First-principles data

## PbRh₃Tl₂ (P6̄m2)
r2SCAN meta-GGA results
magnetization M: 0.00 μB per atom

## LaSbTe (P4/nmm)
r2SCAN+rVV10 results
average volume per atom: 31.1 A^3/atom

## CoI₆Th (P1̄)
r2SCAN+U+rVV10 results
E_f: -0.92 eV per atom

## CaBr2 (P-3m1)
r2SCAN+rVV10 results
magnetization M: 0.00 μB per atom

## CaIr₄La (F4̄3m), spin polarization neglected
r2SCAN meta-GGA results
E_f: -0.66 eV per atom

## Mn₃Se₄Tl₂ (Cm)
r2SCAN+rVV10 results
E_f: -0.77 eV per atom

## MgS₂V (R3̄m)
HSE06 hybrid DFT results
theoretical band gap: 3.05 eV

## O₆Rb₂SiTe (P3̄1c)
r2SCAN+rVV10 results
bulk modulus B: 83 GPa

## BiMn₃Sb₂ (Cmcm)
r2SCAN meta-GGA results
highest magnetic moment on any atom: 3.97 μB
magnetisation μ_0M: 0.98 T
absolute DOS spin polarization at E_F: 8 %
min(E_non-FM) − E_FM: 81 meV per magnetic atom

## LiOH·3H₂O (Cm)
r2SCAN+rVV10 results
magnetization M: 0.00 μB per atom

## AsCoTe (Pmn2₁)
r2SCAN+rVV10 results
Co d-band centre (occupied states only): -2.27 eV

## lanthanum chromium triantimonide (Pbcm)
DFT (PBE) results
magnetization M: 0.00 μB per atom
observed: saturation moment per atom 0.32 μB (orthorhombic Pbcm, single crystal, 2 K, magnetometry)

## BaCoF₆Ra (I4mm)
PBEsol+U+V results
PBEsol+U+V d-orbital weight at the VBM: 46 %
mean U_LR: 7.03 eV
average metal–ligand intersite Hubbard V from linear response: 1.28 eV

## BrFeI₅Th (P1)
r2SCAN+U results
mass density: 4.90 g/cm3
energy relative to competing phases: 18 meV per atom

## cadmium indium selenide (P4̄2m)
r2SCAN meta-GGA results
electronic part of the relative permittivity at the r²SCAN level: 6.69

## BaLaMgO₆Ru (R3)
r2SCAN meta-GGA results
highest magnetic moment on any atom: 1.53 μB
magnetisation μ_0M: 0.00 T
min(E_non-FM) − E_FM: -32 meV per magnetic atom

## FO₇V₄ (Cm)
r2SCAN+U results
average volume per atom: 10.3 A^3/atom

## CaMoO₃ (Pnma)
DFT (PBE) results
mass density: 5.09 g/cm3
energy relative to competing phases: 78 meV per atom
E_coh per atom: 5.87 eV per atom
Fermi-level density of states: 0.47 per eV per atom
observed: density 5.171 g/cm³ (perovskite type, X-ray cell volume)

## cadmium tetraphosphide (P2₁/c)
DFT (PBE) results
E_f: -0.10 eV per atom

## CdCl₃Na (R3̄)
G0W0 with the Bethe-Salpeter equation (from r2SCAN) results
theoretical E_g^opt (G0W0+BSE): 5.71 eV
lowest direct exciton energy (G0W0+BSE): 5.79 eV
theoretical E_b of the optical-gap exciton: 0.87 eV

## Rh₄Sn₂Sr (I4/mcm)
DFT (PBE) results
magnetization M: 0.00 μB per atom

## KNbSe₃ (Cmc2₁)
r2SCAN meta-GGA results
average volume per atom: 28.4 A^3/atom

## Fe2AlO4 spinel (Fd-3m)
r2SCAN+U results
E_f: -2.19 eV per atom

## zinc metavanadate (P1̄)
r2SCAN meta-GGA results
theoretical band gap: 3.16 eV
observed: ZnV2O6 (C2/m): band gap 2.09 eV (powder, diffuse reflectance)